Compound & Space group & Theory & Remark & Result & measured \\
\hline
RbSb2F7 & P21/m & HSE & - & computed minimum direct band gap 5.97 eV; computed band gap in the presence of spin-orbit coupling 5.92 eV & - \\
LiAl$_2$SbSe$_2$ & I$\bar{4}$m2 & HSE & - & computed bandgap 1.6 eV & - \\
Pd5HoGe3 & Amm2 & r²SCAN & - & E$_{form}$ -0.6 eV atom⁻¹ & - \\
MnSe & P6$_3$/mmc & r2SCAN+rVV10 & - & m*$_{DOS}$,e 1.69 mₑ; electron effective mass in the lightest direction 0.75 mₑ; electron effective mass in the heaviest direction 0.92 mₑ; energy of the next band above the CBM at the same k-point, relative to the CBM 0.27 eV; density of states effective mass of holes m$_{dh}$ 0.81 mₑ; hole effective mass in the lightest direction 0.47 mₑ & - \\
LiSbO$_2$ & C2/c & HSE & - & computed minimum direct band gap 2.36 eV & - \\
CaRe$_2$O$_8$ & P$\bar{3}$m1 & HSE & - & computed minimum direct band gap 5.79 eV & - \\
CsCl-type RbCl & - & r²SCAN & - & net magnetization 0.0 μ_B/atom & - \\
K$_2$HfF$_6$ & C2/c & r²SCAN & - & E$_{form}$ -3.7 eV atom⁻¹ & - \\
ThSn$_2$O$_6$ & C2/m & r²SCAN & - & E$_{form}$ -2.6 eV atom⁻¹ & - \\
cubic K$_2$SiF$_6$ & Fm$\bar{3}$m & r²SCAN & without LO-TO splitting & highest Γ-point phonon frequency 732 1/cm & highest zone-centre phonon 740 cm⁻¹ (powder, infrared absorption in Nujol mull) \\
PrPt6B2 & P6/mmm & r2SCAN+rVV10 & - & atomic volume 17 Å³ per atom & - \\
Dy$_2$NiAs$_2$ & P6$_3$/mmc & PET-OMat & - & isochore slope dP/dT at room temperature computed with a machine-learned force field 2.54 MPa/K & - \\
PdAgSb & F-43m & r2SCAN+rVV10 & - & theoretical density 9.09 g/cm^3; cohesive energy 3.64 eV atom⁻¹; N(E$_F$) 0.429 per eV per atom & - \\
BiNb$_2$S$_4$ & R$\bar{3}$m & r²SCAN & - & net magnetization 0.0 μ_B/atom & - \\
PdBrCl & P21/c & HSE & - & computed minimum direct band gap 2.40 eV & - \\
YAgSe$_2$ & P$\bar{3}$m1 & HSE & - & computed minimum direct band gap 2.33 eV & - \\